| compound | symmetry | system | functional | remark | volume [Å³ per atom] | experiment |
|---|---|---|---|---|---|---|
| Ag5Ni3 | P2/m, #10 | - | HSE03 | - | 14.9 | - |
| W2CoNiSi2 | R-3m, #166 | - | r2SCAN+rVV10 | - | 14.4 | - |
| Ir3Ni2 | I4/mmm, #139 | - | DFT-r2SCAN | - | 12.9 | - |
| Ca2NbN3 | C2/c, #15 | -2% biaxial strain in the (010) plane | SevenNet-l3i5+D3(BJ) (machine-learned potential) | - | 15.1 | - |
| Cd2Hg2ZnSe5 | I-4m2, #119 | - | DFT-PBEsol | - | 27.3 | - |
| Sc2AsSb | P4/mmm, #123 | P2/m order with 67% unlike pairs | DFT-r2SCAN | - | 23.1 | - |
| Cu2IrAl3 | P4/mmm, #123 | - | DFT-PBEsol | - | 13.1 | - |
| LiSb3O4F2 | Amm2 | - | DFT-r2SCAN | doubtful: two programs disagree under PBEsol | 15.7 | - |
| Cd2MgWO6 | P2_1/c, #14 | - | SevenNet-l3i5 (machine-learned potential) | - | 12.0 | - |
| Ba2BiTaO6 | Pmm2, #25 | -1% uniaxial strain along [010] | DFT-PBEsol | - | 17.3 | - |
| Ti5Co4Ag | P4/mmm, #123 | +0.5% uniaxial strain along [110] | PET-OMat-S (machine-learned potential) | - | 14.1 | - |
| Mg3La3NiPd2 | P-62m | -1% biaxial strain in the (10-10) plane | DFT-PBEsol | - | 22.4 | - |
| 21H-SiC | - | +1.5% biaxial strain in the (0001) plane | EDIP (force field) | - | 10.6 | unstrained SiC (51-layer polytype, R3m): volume 10.34 Å³/atom (diffraction) |
| RuPdAs | F-43m | - | DFT-HSE06 | - | 15.5 | - |
| CF2OS | P2_1/c, #14 | -1.5% biaxial strain in the (010) plane | r2SCAN+rVV10 | - | 14.4 | - |
| LaGeNbO6 | P-31c | - | DFT-r2SCAN | - | 13.2 | - |
| CoIrSi4 | P4/mmm, #123 | - | DFT-r2SCAN | - | 13.8 | - |
| CoPt2Cu2 | P-3m1 | - | MACE-MPA-0 (machine-learned potential) | - | 13.7 | - |
| B11 TiAu | P4/nmm | +1.5% biaxial strain in the (110) plane | PET-OMAD-S (machine-learned potential) | - | 16.7 | unstrained TiAu (Pm-3m): volume 17.23 Å³/atom (diffraction) |
| Tl3SO3F3 | R3 | - | DFT-r2SCAN | - | 22.3 | - |
| Cd5Sn2S7 | C2/m, #12 | at 2 GPa | DFT-PBEsol | - | 20.3 | - |
| Ne | Fm-3m, #225 | - | PET-OMAD-S+D3(BJ) (machine-learned potential) | - | 20.9 | - |
| Co2Al3 | I4/mmm | at 1.5 GPa | PET-OMat-S (machine-learned potential) | - | 12.3 | - |
| MoS3 | Pnma, #62 | - | rev-vdW-DF2 | - | 23.9 | - |